compound & space group & case & method & remark & result & experiment \\
\hline
Ti$_{4}$Al$_{2}$Sb & P4/nmm & - & r2SCAN & - & density ρ 5.03 g/cm³; cohesive energy E$_{c}$ 4.55 eV/atom; DOS at E$_{F}$ 0.682 per eV per atom & - \\
Al$_{2}$SnO$_{4}$ & Cm & - & r2SCAN & - & density ρ 4.12 g/cm³; cohesive energy E$_{c}$ 5.70 eV/atom & - \\
PdAuBi & P6$_{3}$/mmc & - & r2SCAN+rVV10 & - & mean atomic volume 19.8 Å³ per atom & - \\
HgCdBe3Se5 & P21 & - & r2SCAN & - & r2SCAN high-frequency relative permittivity 6.58 & - \\
NiPd$_{4}$Pt$_{8}$Al(1 0 3) slab & P4/mbm & - & PET-MAD, on structures that it relaxed and DFT didn't & on (103), O next to Al, H to Pt & H$_{2}$O dissociation barrier from the adsorbed state, with energies and relaxed structures from a machine-learned interatomic potential 0.54 eV; E$_{TS}$ for H$_{2}$O dissociation (relaxed and evaluated with an ML potential) -0.17 eV & - \\
CaSiN$_{2}$(1 1 0) slab & I$\bar{4}$2d & - & HSE06, as a correction to r2SCAN+rVV10 & about 0.6 eV less on a face of like energy & HSE06 ionisation potential (IP) 5.23 eV; EA (HSE06) -0.19 eV & - \\
Zn$_{2}$SnSiP$_{4}$ & I$\bar{4}$ & - & r2SCAN & - & effective electron mass m$_{n}$* in the direction of lowest mass 0.39 mₑ; electron effective mass in the heaviest direction 0.59 mₑ; energy separation to the next conduction band at the CBM 0.30 eV; closest approach in energy of the next band to the lowest conduction band in the vicinity of the CBM 0.20 eV; energy separation between the CBM and the opposite-spin conduction band edge 0.00 eV; hole effective mass in the lightest direction 0.45 mₑ & - \\
BaTi8NbGa26AlO5 & I4mm & - & r2SCAN & - & formation energy per atom -0.85 eV/atom & - \\
LaIrO4 & P21/c & - & r2SCAN & - & formation energy per atom -2.06 eV/atom & - \\
GeF$_{4}$ & Cmce & - & r2SCAN & - & density ρ 4.06 g/cm³; E$_{compound}$ − E$_{competing}$ phases -604 meV per atom; cohesive energy E$_{c}$ 4.01 eV/atom & GeF4 (I-43m): density = 3.148 g/cm³ (solid) \\
Pt$_{7}$AuSb$_{16}$ & P$\bar{1}$ & - & r2SCAN+rVV10 & - & density ρ 10.59 g/cm³; E$_{compound}$ − E$_{competing}$ phases 5 meV per atom; cohesive energy E$_{c}$ 4.27 eV/atom; DOS at E$_{F}$ 0.20 per eV per atom & - \\
Ir$_{3}$Ge$_{2}$(1 3 0) slab & Cmcm & - & r2SCAN & - & H$_{2}$O adsorption energy using the regularized-restored SCAN (r²SCAN) functional -0.73 eV; NH$_{3}$ adsorption energy using the regularized-restored SCAN (r²SCAN) functional -1.33 eV; r2SCAN adsorption energy difference (H$_{2}$O minus NH$_{3}$) 0.60 eV & - \\
MgFe$_{5}$V$_{6}$O$_{24}$ & P$\bar{1}$ & - & r2SCAN+U & - & mean atomic volume 11.9 Å³ per atom & - \\
CoSc$_{2}$SbI$_{2}$ & P3m1 & - & r2SCAN+rVV10 & - & mean atomic volume 27.1 Å³ per atom & - \\
Bi2Ti3O9 & Ima2 & - & r2SCAN+rVV10 & - & density ρ 6.68 g/cm³; cohesive energy E$_{c}$ 5.90 eV/atom & - \\
LaSiBO$_{5}$ & P2$_{1}$/c & - & HSE06 & - & magnetic moment 0.00 μB per atom & - \\
Cd$_{5}$Be$_{2}$O$_{7}$ & C2 & - & G₀W₀@r2SCAN (with r2SCAN's spin-orbit coupling added) & - & theoretical G0W0+SOC direct band gap 2.08 eV; theoretical E$_{g}$,dir − E$_{g}$ (G0W0+SOC) 0.00 eV & - \\
Al4GeO8 & P21/c & - & r2SCAN & - & magnetic moment 0.00 μB per atom & - \\
NdAlO3 & R-3c & - & r2SCAN+U & - & mean atomic volume 10.6 Å³ per atom & volume = 10.69 Å³/atom (diffraction) \\
Co$_{5}$ZnAl$_{4}$ & P4/mmm & - & r2SCAN & - & formation energy per atom -0.41 eV/atom & - \\
YHf2Au7 & P4/mmm & (110) surface & r2SCAN & - & E$_{surf}$ 1.06 J/m² & - \\
Mg$_{2}$Hg$_{8}$SeS$_{9}$ & P$\bar{4}$m2 & - & a fit to the RPA's screening (on r2SCAN's bands) & - & inverse screening radius 1.18 Å⁻¹ & - \\
CaO$_{2}$ & I4/mmm & - & r2SCAN+rVV10 & - & mean atomic volume 11.8 Å³ per atom & - \\
Sr$_{4}$Ca$_{2}$Pb$_{2}$Mg$_{3}$NiW$_{4}$O$_{24}$(1 $\bar{1}$ 1) slab & P$\bar{1}$ & against: InP & band alignment (HSE06, as a correction to r2SCAN) & about 1.3 eV more on a face of like energy & limiting energy barrier from InP at the lowest-energy facet with the HSE06 hybrid functional -0.10 eV & - \\
siliceous ferrierite (SiO$_{2}$) & Immm & - & r2SCAN+rVV10 & - & density ρ 1.78 g/cm³; E$_{compound}$ − E$_{competing}$ phases 43 meV per atom; cohesive energy E$_{c}$ 6.52 eV/atom & SiO2 (phase not stated): density = 2.65 g/cm³ (crystalline); SiO2 (quartz, P3121): cohesive energy = 446 kcal/mol, or 6.45 eV per atom (298 K) \\
CrSnAsO$_{6}$ & P4$_{2}$nm & - & r2SCAN+U & - & shear modulus of elasticity 120 GPa; Young's modulus 306 GPa & - \\
CsNa$_{2}$SrPt$_{6}$B$_{2}$ & P6/mmm & - & r2SCAN & - & formation energy per atom -0.52 eV/atom & - \\
RhSb & Pnma & H at an interstitial site (H$_\text{i}$) & r2SCAN & in a cell of 16 atoms & H binding energy (one added atom) -0.96 eV; relaxation volume of one H interstitial 5.1 Å³ & - \\
ScTiAl & I4/mmm & - & a learned potential, on a structure that the potential relaxed and DFT didn't & - & mean atomic volume of the structure optimised with a machine-learned potential and not with DFT 19.83 Å³ per atom; MLIP formation energy (MLIP-relaxed structure, no DFT relaxation) -0.238 eV/atom; ΔE$_{MLIP}$ vs. competing phases (MLIP-relaxed, not DFT-relaxed) 108 meV per atom & - \\
SnGeSi$_{2}$As$_{4}$ & C2/m & - & r2SCAN+rVV10 & - & mean atomic volume 24.6 Å³ per atom & - \\
MnFeGe & P-3m1 & - & r2SCAN & - & density ρ 7.73 g/cm³; E$_{compound}$ − E$_{competing}$ phases 97 meV per atom; cohesive energy E$_{c}$ 3.98 eV/atom; DOS at E$_{F}$ 0.56 per eV per atom & - \\
Li$_{3}$Au$_{5}$ & Cmmm & - & r2SCAN & - & mean atomic volume 15.7 Å³ per atom & - \\